compound, space group, system, functional, result, experimental value
BaTa2O6, "P-31m, trigonal", -, an estimate of Ce³⁺'s light (r2SCAN+U ΔSCF and a learned potential's force constants), estimated Stokes shift of Ce³⁺ 0.14 eV; estimated width of each of Ce³⁺'s two emission bands at 300 K 154 meV, -
Hf2ZnB2, Cmmm, -, r2SCAN, shear modulus 137 GPa; Young's modulus 325 GPa, -
Ga, "Cmce, orthorhombic", (131) slab, r2SCAN+rVV10, work function 4.54 eV, Ga (Cmce): work function = 4.26 eV
Mg2Pd2Ga, "Immm, orthorhombic", -, r2SCAN, bulk modulus 93 GPa, -
leiteite ZnAs2O4, -, -, "a hybrid's calculation of manganese's light (HSE06 ΔSCF on r2SCAN+U's structure, scaled to measurement)", energy of Mn²⁺'s emission 2.151 eV, -
BiSc(BO3)2, "R-3, rhombohedral", -, r2SCAN+rVV10, shear modulus 64 GPa; Young's modulus 169 GPa, -
TiRh2Cu, P4/mmm, -, r2SCAN, root-mean-square Fermi velocity 4.19 10⁵ m/s; plasma frequency along a 4.09 eV; plasma frequency along b 4.09 eV; plasma frequency along c 3.85 eV, -
Zr3Si, "P42/n, tetragonal", -, "r2SCAN, quasi-harmonic to first order", mean linear thermal expansion at 300 K by r2SCAN 7.2 10⁻⁶/K; mean linear thermal expansion from 300 to 1000 K by r2SCAN 7.8 10⁻⁶/K; mean Grüneisen parameter at 300 K by r2SCAN 1.33; thermal pressure coefficient at 300 K by r2SCAN 2.53 MPa/K, -